{"compound": "CaCoAgSi2 (calcium cobalt silver silicide)", "space_group": "I-4m2", "method": "r2SCAN", "elastic stiffness constant C13 [GPa]": 67.02, "elastic stiffness constant C33 [GPa]": 189.8, "elastic stiffness constant C44 [GPa]": 63.91, "largest on-site spin moment [μB]": 1.501, "Poisson's ratio ν_H in the Hill approximation": 0.242, "isotropic aggregate V_P [km s⁻¹]": 5.903}
{"compound": "intermetallic FeIr4Al3", "space_group": "P4/mmm", "method": "PBEsol", "elastic stiffness constant C13 [GPa]": 192.0, "elastic stiffness constant C33 [GPa]": 370.2, "elastic stiffness constant C44 [GPa]": 145.3, "largest on-site spin moment [μB]": 3.138, "Poisson's ratio ν_H in the Hill approximation": 0.298, "isotropic aggregate V_P [km s⁻¹]": 5.356}
{"compound": "MgSnBr6 (magnesium tin bromide)", "space_group": "P312", "method": "r2SCAN", "elastic stiffness constant C13 [GPa]": 19.36, "elastic stiffness constant C33 [GPa]": 59.47, "elastic stiffness constant C44 [GPa]": 16.07, "Poisson's ratio ν_H in the Hill approximation": 0.276, "isotropic aggregate V_P [km s⁻¹]": 3.420, "polycrystalline shear wave velocity [km s⁻¹]": 1.903}
{"compound": "TlCaSbBr6", "space_group": "P312", "method": "PBEsol", "elastic stiffness constant C13 [GPa]": 11.37, "elastic stiffness constant C33 [GPa]": 13.86, "elastic stiffness constant C44 [GPa]": 6.78, "Poisson's ratio ν_H in the Hill approximation": 0.350, "isotropic aggregate V_P [km s⁻¹]": 2.231, "polycrystalline shear wave velocity [km s⁻¹]": 1.071}
{"compound": "Hg2SiS4", "space_group": "I-42m", "method": "r2SCAN", "elastic stiffness constant C13 [GPa]": 34.16, "elastic stiffness constant C33 [GPa]": 52.79, "elastic stiffness constant C44 [GPa]": 22.86, "Poisson's ratio ν_H in the Hill approximation": 0.330, "isotropic aggregate V_P [km s⁻¹]": 3.231, "polycrystalline shear wave velocity [km s⁻¹]": 1.628}
{"compound": "Sr2SnTe3", "space_group": "P-3m1", "method": "r2SCAN", "elastic stiffness constant C13 [GPa]": 27.66, "elastic stiffness constant C33 [GPa]": 59.37, "elastic stiffness constant C44 [GPa]": 32.77, "Poisson's ratio ν_H in the Hill approximation": 0.246, "isotropic aggregate V_P [km s⁻¹]": 3.620, "polycrystalline shear wave velocity [km s⁻¹]": 2.101}
{"compound": "IrCo4Ag", "space_group": "P3m1", "method": "PBEsol", "elastic stiffness constant C13 [GPa]": 122.7, "elastic stiffness constant C33 [GPa]": 363.1, "elastic stiffness constant C44 [GPa]": 57.18, "largest on-site spin moment [μB]": 1.719, "Poisson's ratio ν_H in the Hill approximation": 0.321, "isotropic aggregate V_P [km s⁻¹]": 5.370}
{"compound": "intermetallic Fe2Co2Ga", "space_group": "R-3m", "method": "LDA", "elastic stiffness constant C13 [GPa]": 118.4, "elastic stiffness constant C33 [GPa]": 427.5, "elastic stiffness constant C44 [GPa]": 83.58, "largest on-site spin moment [μB]": 2.343, "MAE per atom (> 0 for easy axis) [meV atom⁻¹]": 0.102, "E_MCA/V (easy axis positive) [MJ/m³]": 1.518}
{"compound": "CoCuAl", "space_group": "P3m1", "method": "r2SCAN", "elastic stiffness constant C13 [GPa]": 82.42, "elastic stiffness constant C33 [GPa]": 276.8, "elastic stiffness constant C44 [GPa]": 69.87, "largest on-site spin moment [μB]": 2.009, "Poisson's ratio ν_H in the Hill approximation": 0.277, "isotropic aggregate V_P [km s⁻¹]": 6.070}
{"compound": "Sr2AuP (strontium gold phosphide)", "space_group": "R3m", "system": "on the lattice of Ba2AuP", "method": "HSE06", "elastic stiffness constant C13 [GPa]": 1.56, "elastic stiffness constant C33 [GPa]": 25.75, "elastic stiffness constant C44 [GPa]": 1.80, "Poisson's ratio ν_H in the Hill approximation": 0.304}
{"compound": "Ca2CdO3 (calcium cadmium oxide)", "space_group": "P-3m1", "method": "PBEsol", "elastic stiffness constant C13 [GPa]": 79.32, "elastic stiffness constant C33 [GPa]": 201.9, "elastic stiffness constant C44 [GPa]": 58.30, "Poisson's ratio ν_H in the Hill approximation": 0.283, "isotropic aggregate V_P [km s⁻¹]": 6.465, "polycrystalline shear wave velocity [km s⁻¹]": 3.557}
{"compound": "KLuTe2", "space_group": "P63/mmc", "method": "PBEsol", "elastic stiffness constant C13 [GPa]": 18.00, "elastic stiffness constant C33 [GPa]": 52.82, "elastic stiffness constant C44 [GPa]": 18.90, "Poisson's ratio ν_H in the Hill approximation": 0.247, "isotropic aggregate V_P [km s⁻¹]": 3.095, "polycrystalline shear wave velocity [km s⁻¹]": 1.794}
{"compound": "RbBe4As3 (rubidium beryllium arsenide)", "space_group": "P4/mmm", "method": "PBEsol", "elastic stiffness constant C13 [GPa]": 21.87, "elastic stiffness constant C33 [GPa]": 72.65, "elastic stiffness constant C44 [GPa]": 28.65, "Poisson's ratio ν_H in the Hill approximation": 0.218, "isotropic aggregate V_P [km s⁻¹]": 4.786, "polycrystalline shear wave velocity [km s⁻¹]": 2.872}
{"compound": "lithium", "space_group": "I4/mmm", "method": "HSE06", "elastic stiffness constant C13 [GPa]": 11.94, "elastic stiffness constant C33 [GPa]": 15.80, "elastic stiffness constant C44 [GPa]": 9.67, "Poisson's ratio ν_H in the Hill approximation": 0.329, "isotropic aggregate V_P [km s⁻¹]": 6.004, "polycrystalline shear wave velocity [km s⁻¹]": 3.032, "lab value": "Li (Im-3m): longitudinal speed of sound = 5.27 km/s (polycrystal, 295 K, ultrasonic pulse-echo), transverse speed of sound = 2.3 km/s (polycrystal, 295 K, ultrasonic pulse-echo); Li (bcc, Im-3m): Poisson's ratio = 0.36"}
{"compound": "Cd6STe5", "space_group": "P3m1", "method": "PBEsol", "elastic stiffness constant C13 [GPa]": 30.24, "elastic stiffness constant C33 [GPa]": 72.76, "elastic stiffness constant C44 [GPa]": 11.70, "median optical transition energy [eV]": 3.986, "Poisson's ratio ν_H in the Hill approximation": 0.356, "isotropic aggregate V_P [km s⁻¹]": 3.286}
{"compound": "LiZn2AlSe4 (lithium zinc aluminum selenide)", "space_group": "I-4", "method": "PBEsol", "elastic stiffness constant C13 [GPa]": 42.49, "elastic stiffness constant C33 [GPa]": 73.22, "elastic stiffness constant C44 [GPa]": 29.91, "Poisson's ratio ν_H in the Hill approximation": 0.310, "isotropic aggregate V_P [km s⁻¹]": 4.321, "polycrystalline shear wave velocity [km s⁻¹]": 2.268}
{"compound": "ordered Sc0.8Ga0.2N", "space_group": "I-4m2", "method": "PBEsol", "elastic stiffness constant C13 [GPa]": 133.5, "elastic stiffness constant C33 [GPa]": 195.5, "elastic stiffness constant C44 [GPa]": 65.98, "Poisson's ratio ν_H in the Hill approximation": 0.359, "isotropic aggregate V_P [km s⁻¹]": 7.466, "polycrystalline shear wave velocity [km s⁻¹]": 3.500}
{"compound": "F2HTl", "space_group": "R-3m", "method": "N12", "elastic stiffness constant C13 [GPa]": 19.07, "elastic stiffness constant C33 [GPa]": 35.02, "elastic stiffness constant C44 [GPa]": 2.93, "Poisson's ratio ν_H in the Hill approximation": 0.408, "isotropic aggregate V_P [km s⁻¹]": 2.296, "polycrystalline shear wave velocity [km s⁻¹]": 0.907}
{"compound": "intermetallic Fe7Pt3PdNi3", "space_group": "P4mm", "system": "on the lattice of Fe7Co3PdNi3", "method": "PBEsol", "elastic stiffness constant C13 [GPa]": 292.8, "elastic stiffness constant C33 [GPa]": 443.6, "elastic stiffness constant C44 [GPa]": 200.8, "largest on-site spin moment [μB]": 2.705, "Poisson's ratio ν_H in the Hill approximation": 0.319, "isotropic aggregate V_P [km s⁻¹]": 6.289}
{"compound": "NaNbO2 (sodium niobium oxide)", "space_group": "P-6m2", "method": "HISS+SOC", "elastic stiffness constant C13 [GPa]": 28.80, "elastic stiffness constant C33 [GPa]": 338.3, "elastic stiffness constant C44 [GPa]": 38.77, "Poisson's ratio ν_H in the Hill approximation": 0.270, "isotropic aggregate V_P [km s⁻¹]": 7.181, "polycrystalline shear wave velocity [km s⁻¹]": 4.030}
{"compound": "Ta2MnPt9", "space_group": "P4/mmm", "method": "r2SCAN", "elastic stiffness constant C13 [GPa]": 195.0, "elastic stiffness constant C33 [GPa]": 362.4, "elastic stiffness constant C44 [GPa]": 133.8, "largest on-site spin moment [μB]": 4.396, "Poisson's ratio ν_H in the Hill approximation": 0.305, "isotropic aggregate V_P [km s⁻¹]": 4.580}
{"compound": "Fe2Ni9Si (iron nickel silicide)", "space_group": "P4/mmm", "method": "PBEsol", "elastic stiffness constant C13 [GPa]": 182.9, "elastic stiffness constant C33 [GPa]": 314.1, "elastic stiffness constant C44 [GPa]": 142.6, "largest on-site spin moment [μB]": 2.881, "Poisson's ratio ν_H in the Hill approximation": 0.299, "isotropic aggregate V_P [km s⁻¹]": 6.483}
{"compound": "LiScSe2 (lithium scandium selenide)", "space_group": "P3m1", "method": "r2SCAN", "elastic stiffness constant C13 [GPa]": 22.04, "elastic stiffness constant C33 [GPa]": 78.40, "elastic stiffness constant C44 [GPa]": 2.87, "Poisson's ratio ν_H in the Hill approximation": 0.361}
{"compound": "BLiMgN2", "space_group": "I-4m2", "method": "AM05+U", "elastic stiffness constant C13 [GPa]": 63.86, "elastic stiffness constant C33 [GPa]": 165.0, "elastic stiffness constant C44 [GPa]": 11.09, "Poisson's ratio ν_H in the Hill approximation": 0.361, "isotropic aggregate V_P [km s⁻¹]": 7.960, "polycrystalline shear wave velocity [km s⁻¹]": 3.708}
{"compound": "COS", "space_group": "R3m", "method": "r²SCAN+D3(BJ)", "elastic stiffness constant C13 [GPa]": 0.81, "elastic stiffness constant C33 [GPa]": 31.12, "elastic stiffness constant C44 [GPa]": 2.46, "Poisson's ratio ν_H in the Hill approximation": 0.258}
{"compound": "LiHf2N3 (lithium hafnium nitride)", "space_group": "P-3m1", "method": "PBEsol", "elastic stiffness constant C13 [GPa]": 40.31, "elastic stiffness constant C33 [GPa]": 199.9, "elastic stiffness constant C44 [GPa]": 50.44, "Poisson's ratio ν_H in the Hill approximation": 0.242, "isotropic aggregate V_P [km s⁻¹]": 5.226, "polycrystalline shear wave velocity [km s⁻¹]": 3.048}
{"compound": "Mn2Hf2CSi2", "space_group": "I4/mmm", "method": "PBEsol", "elastic stiffness constant C13 [GPa]": 77.34, "elastic stiffness constant C33 [GPa]": 415.7, "elastic stiffness constant C44 [GPa]": 83.69, "largest on-site spin moment [μB]": 0.740, "Poisson's ratio ν_H in the Hill approximation": 0.251, "isotropic aggregate V_P [km s⁻¹]": 6.139}
{"compound": "AsSeU", "space_group": "I4/mmm", "method": "PBEsol", "elastic stiffness constant C13 [GPa]": 53.51, "elastic stiffness constant C33 [GPa]": 145.9, "elastic stiffness constant C44 [GPa]": 52.66, "largest on-site spin moment [μB]": 1.897, "Poisson's ratio ν_H in the Hill approximation": 0.265, "isotropic aggregate V_P [km s⁻¹]": 4.015, "lab value": "AsSeU (ZrSiS type, P4/nmm): ordered moment = 1.5 μB (for U)"}
{"compound": "CsMg2Cd2As3", "space_group": "P-4m2", "method": "PBEsol", "elastic stiffness constant C13 [GPa]": 14.31, "elastic stiffness constant C33 [GPa]": 40.31, "elastic stiffness constant C44 [GPa]": 13.06, "Poisson's ratio ν_H in the Hill approximation": 0.242, "isotropic aggregate V_P [km s⁻¹]": 3.331, "polycrystalline shear wave velocity [km s⁻¹]": 1.943}
{"compound": "HMgRaSb", "space_group": "P3m1", "method": "r2SCAN", "elastic stiffness constant C13 [GPa]": 18.26, "elastic stiffness constant C33 [GPa]": 44.69, "elastic stiffness constant C44 [GPa]": 26.84, "Poisson's ratio ν_H in the Hill approximation": 0.221, "isotropic aggregate V_P [km s⁻¹]": 3.467, "polycrystalline shear wave velocity [km s⁻¹]": 2.075}
{"compound": "intermetallic MgPtGa", "space_group": "I4mm", "method": "r2SCAN", "elastic stiffness constant C13 [GPa]": 87.60, "elastic stiffness constant C33 [GPa]": 148.6, "elastic stiffness constant C44 [GPa]": 79.59, "Poisson's ratio ν_H in the Hill approximation": 0.343}
{"compound": "BeCdSe2 (beryllium cadmium selenide)", "space_group": "I-42d", "method": "SOGGA", "elastic stiffness constant C13 [GPa]": 52.90, "elastic stiffness constant C33 [GPa]": 79.86, "elastic stiffness constant C44 [GPa]": 37.69, "Poisson's ratio ν_H in the Hill approximation": 0.310, "isotropic aggregate V_P [km s⁻¹]": 4.388, "polycrystalline shear wave velocity [km s⁻¹]": 2.303}